Simulation summary

crystal; space group; experiment; theory; transverse speed of sound in a polycrystal [km/s]; elastic Debye temperature [K]
IrCoNi2Al4; Cm; -; PET-OMat-S (machine-learned potential); 2.823; 406.9
Cu1 Ge1 P3 Si1; Cc; -; PET-MAD-S 1.6 (machine-learned potential); 3.424; 428.8
Nb1 Pt2; Immm; -; r2SCAN meta-GGA; 2.601; 345.0
Cu2ZnGeS4; Aem2; Cu2ZnGeS4 (I-42m): Debye temperature 340 K (polycrystal, from elastic constants, from ultrasonic pulse-echo speeds of sound); PET-MAD-S 1.6 (machine-learned potential); 2.711; 341.0